First-principles data

| crystal | space group | system | theory | result | experimental value |
|---|---|---|---|---|---|
| Ni2 Te1 | Cmcm | - | rVV10 | lattice parameter along the a axis 3.675 angstrom; lattice parameter b 15.98 angstrom; c 3.713 angstrom; density ρ 7.461 g/cc; average nearest-neighbor distance ⟨dNN⟩ 2.513 angstrom | - |
| Ba2 Ge2 O7 Pb1 | I4/mmm | at 10 GPa | r²SCAN | lattice parameter along the a axis 3.848 angstrom; c 20.31 angstrom; density ρ 8.163 g/cc; average nearest-neighbor distance ⟨dNN⟩ 2.087 angstrom; ⟨dNN⟩ (Ge site, 6-fold coordination) 1.907 angstrom | - |
| C14H14N4O6 | P-1 | at 1.5 GPa | r²SCAN+D3(BJ) | lattice parameter along the a axis 3.486 angstrom; lattice parameter b 7.312 angstrom; c 12.25 angstrom; density ρ 1.801 g/cc; average nearest-neighbor distance ⟨dNN⟩ 1.133 angstrom; minimum first-shell distance around H 1.017 angstrom | C14H14N4O6 (P-1): a = 3.671, b = 7.603, c = 12.478 Å (single crystal, 100 K, single-crystal X-ray diffraction, on the paper's own axes) |
| Pd3 S1 Se4 Te1 | P3m1 | +1.5% biaxial strain in the (0001) plane | r²SCAN+D3(BJ) | lattice parameter along the a axis 3.831 angstrom; c 14.30 angstrom; density ρ 7.265 g/cc; average nearest-neighbor distance ⟨dNN⟩ 2.539 angstrom; minimum first-shell distance around Pd 2.491 angstrom; longest Pd bond length in the first coordination shell 2.628 angstrom | - |
| CH7N7O4 | Pc | +2.4% biaxial strain in the (001) plane | r²SCAN+D3(BJ) | lattice parameter along the a axis 3.470 angstrom; lattice parameter b 7.455 angstrom; c 13.45 angstrom; density ρ 1.734 g/cc; average nearest-neighbor distance ⟨dNN⟩ 1.116 angstrom; minimum first-shell distance around H 1.007 angstrom | CH7N7O4 (Pc): a = 3.599 Å (single crystal, 293 K, single-crystal X-ray diffraction, on the paper's own axes) |
| C13H10N4O5 | C2 | - | r²SCAN+D3(BJ) | lattice parameter along the a axis 20.42 angstrom; lattice parameter b 4.721 angstrom; c 6.635 angstrom; density ρ 1.648 g/cc; average nearest-neighbor distance ⟨dNN⟩ 1.148 angstrom; β (conventional cell) 107.8 degrees | a = 20.95, b = 4.712, c = 6.715 Å (single crystal, single-crystal X-ray diffraction, on the paper's own axes) |
| PF3 (phosphorus trifluoride) | P63 | at 1 GPa | rev-vdW-DF2 | lattice parameter along the a axis 5.533 angstrom; c 4.760 angstrom; density ρ 2.315 g/cc; average nearest-neighbor distance ⟨dNN⟩ 1.610 angstrom; minimum first-shell distance around P 1.610 angstrom; longest P bond length in the first coordination shell 1.610 angstrom | - |
| TiV3C3 | R3m | +1.5% biaxial strain in the (0001) plane | r²SCAN | lattice parameter along the a axis 3.015 angstrom; c 27.79 angstrom; density ρ 5.390 g/cc; average nearest-neighbor distance ⟨dNN⟩ 2.046 angstrom; minimum first-shell distance around V 1.976 angstrom; longest V bond length in the first coordination shell 2.160 angstrom | - |